Calculated properties

| Crystal | Symmetry | System | Method | Remark | Result | observed |
|---|---|---|---|---|---|---|
| ZrMoN₂ | P6₃/mmc | temperature: 300 | Boltzmann equation in the hybrid HSE06 | without scattering by electrons; metallic, and in good metals electrons carry most of the heat; the lattice part leaves out scattering by electrons, so may be too high | mean lattice thermal conductivity at 300 K by the Boltzmann equation in HSE06 67.34 W/(m K); lattice thermal conductivity in HSE06 at 300 K in the worst direction 41.43 W/(m K); ratio of the best direction's lattice thermal conductivity to the worst's at 300 K by the Boltzmann equation in HSE06 1.94 | - |
| Rb₃Ga₂As₂ | R3̄m | - | r²SCAN, for the best-conducting or the mean polarisation | above a zero of ε1 at 1.15 eV that is too damped to count | energy of the lowest plasmon for the best-conducting or the mean polarisation 8.88 eV | - |
| pyrophanite (MnTiO₃) | R3̄ | temperature: 300 | Boltzmann equation in r²SCAN | without scattering by spins | mean lattice thermal conductivity at 300 K by the Boltzmann equation in r2SCAN 7.88 W/(m K); lattice thermal conductivity in its worst direction at 300 K by the Boltzmann equation in r2SCAN 7.19 W/(m K); ratio of the best direction's lattice thermal conductivity to the worst's at 300 K by the Boltzmann equation in r2SCAN 1.14 | - |
| As₆O₆S₂ | P1̄ | - | DFT-r2SCAN | - | bulk modulus 6 GPa | - |
| C15 CaRh₂ | - | - | DFT-PBEsol | - | bulk modulus 142 GPa | - |
| RbLi₆NbO₆(101̄1) surface | R3̄m | - | DFT-r2SCAN | - | ionization energy 3.6 eV | - |
| chalcopyrite-type ZnGeP₂ | - | - | Boltzmann equation in the hybrid HSE06 | - | ratio of the best direction's lattice thermal conductivity to the worst's at 300 K by the Boltzmann equation in HSE06 1.04; lattice thermal conductivity in its worst direction at 300 K by the Boltzmann equation in HSE06 40.29 W/(m K); mean width of the phonons, as a share of their frequency, in HSE06 at 300 K 0.7 %; mean lattice thermal conductivity at 300 K by the Boltzmann equation in HSE06 40.89 W/(m K) | thermal conductivity 0.35 W/(cm K) (chalcopyrite, single crystal) |
| ZrNb₂AlC₂ | P6₃/mmc | - | DFT-r2SCAN | - | formation energy -0.7 eV per atom | - |
| Y₃Si₆N₁₁ | P4bm | wavelength: 193, thickness: 2000, diameter: 50, bias: 3, gap: HSE06, bands: semilocal, electron mobility: 20 | a device simulation on DFT inputs | with an input set by hand | mobility of electrons in the photodiode 20.0 cm²/(V s) | - |
| ordered GaSb₀.₇₅As₀.₂₅(211) surface | I4̄2m | - | r²SCAN+rVV10 | - | surface energy 0.8 J/m² | - |
| ZnGeAsP | Cc | temperature: 300 | DFT-r2SCAN | - | lattice thermal conductivity along c at 300 K by the Boltzmann equation in r2SCAN 22.47 W/(m K) | - |
| tetragonal MoSi₂ | - | - | G0W0@r²SCAN | - | lifetime of electrons at 2 eV by G0W0 21.8 fs; inelastic mean free path of electrons at 2 eV by G0W0 12.9 nm; inelastic mean free path of electrons at 5 eV by G0W0 3.3 nm; lifetime of holes at 2 eV by G0W0 20.9 fs; inelastic mean free path of holes at 2 eV by G0W0 8.1 nm | - |
| beta-Ga₂Se₃ | Cc | - | r²SCAN+rVV10 | - | shear modulus 25 GPa; Young's modulus 61 GPa | Ga2Se3 (F-43m): Young's modulus 60.5 GPa (Berkovich nanoindentation) |
| WC-type ZrTe(112̄0) surface | - | - | DFT-r2SCAN | - | work function 3.6 eV | - |
| NdTm3S6 | P21/m | - | DFT-r2SCAN | - | shear modulus 39 GPa; Young's modulus 102 GPa | - |
| CuAu-ordered GaAs₀.₅P₀.₅ | - | - | DFT-HSE06 | - | volume 22 Å³ per atom | - |